Ag1 Cu3 Sr4 Zn2 [Cm]
functional: DFT-PBEsol
E_form: -0.12 eV/atom

P3 W2 [C2/m]
functional: PET-OMAD-S (machine-learned potential)
E_form: -0.44 eV/atom

Ir2 La2 Ni1 [Immm]
functional: DFT-PBEsol
E_form: -0.53 eV/atom

Ir5 Mn1 [Cmmm]
functional: rMS-RPBEl
remark: doubtful: it includes the strain energy of another functional's geometry
E_form: -0.13 eV/atom

Hg1 Pd1 [P213]
functional: r2SCAN+SOC
remark: doubtful: it includes the strain energy of another functional's geometry
E_form: -0.20 eV/atom
observed: Hg1 Pd1 (P4/mmm): formation enthalpy -11.3 kcal/mol

Hf3TiO8 [Immm]
functional: DFT-r2SCAN
E_form: -3.63 eV/atom

Cd4 S1 Se5 Sn4 Te2 [I4mm]
functional: SevenNet-l3i5 (machine-learned potential)
E_form: -0.41 eV/atom

Au1 Pt1 Rh1 Ti1 [I-4m2]
functional: DFT-r2SCAN
E_form: -0.65 eV/atom

Al1 In1 N6 Sc4 [Cmmm]
functional: DFT (LDA)
remark: doubtful: it includes the strain energy of another functional's geometry
E_form: -1.72 eV/atom

Al3 Zr5 [I4/mcm]
functional: DFT-PBEsol
E_form: -0.38 eV/atom
observed: formation enthalpy -0.4975 eV/atom (Knudsen effusion)

Al1 Ga4 In1 [C2/m]
functional: DFT (LDA)
remark: doubtful: it includes the strain energy of another functional's geometry
E_form: 0.07 eV/atom

Pd4AuSnAs2 [Immm]
functional: DFT-PBEsol
E_form: -0.31 eV/atom

yttrium orthotantalate (YTaO4) [I41md]
functional: vdW-DF-cx
remark: doubtful: it includes the strain energy of another functional's geometry
E_form: -3.41 eV/atom
observed: YTaO4 (M' monoclinic, P2/c): formation enthalpy -2067 kJ/mol (powder, 298 K, oxide melt solution calorimetry with literature oxide enthalpies)

Ca4Ir [I41/amd]
functional: DFT-HSE06
remark: doubtful: it includes the strain energy of another functional's geometry
E_form: -0.23 eV/atom

I6 Li2 Te1 [R-3]
functional: r2SCAN+rVV10+SOC
E_form: -0.96 eV/atom

C4 Cu4 N4 S1 Se3 [R3m]
functional: DFT-r2SCAN
E_form: 0.20 eV/atom

Fe2 Mn5 Ni3 [P4/mmm]
functional: DFT-HSE06
remark: doubtful: it includes the strain energy of another functional's geometry
E_form: 0.08 eV/atom

Cu3 Pd4 Sn2 [C2/m]
functional: DFT (LDA)
remark: doubtful: it includes the strain energy of another functional's geometry
E_form: -0.33 eV/atom

Pt7 V1 Zn1 [Imm2]
functional: vdW-DF2
remark: doubtful: it includes the strain energy of another functional's geometry
E_form: -0.19 eV/atom

BaAs3 [C2/m]
functional: GAM
remark: doubtful: it includes the strain energy of another functional's geometry
E_form: -0.43 eV/atom

Ni2 Rh1 Zn3 [P4/mmm]
functional: AM05
remark: doubtful: it includes the strain energy of another functional's geometry
E_form: -0.31 eV/atom

Ag1 Al1 La4 Zn2 [R-3m]
functional: mBEEF
remark: doubtful: it includes the strain energy of another functional's geometry
E_form: -0.34 eV/atom

Ga4 Ir5 Nb1 [P4/mmm]
functional: DFT-r2SCAN
E_form: -0.51 eV/atom

B16 Ca1 Mg3 [Pm]
functional: vdW-DF2
E_form: -0.19 eV/atom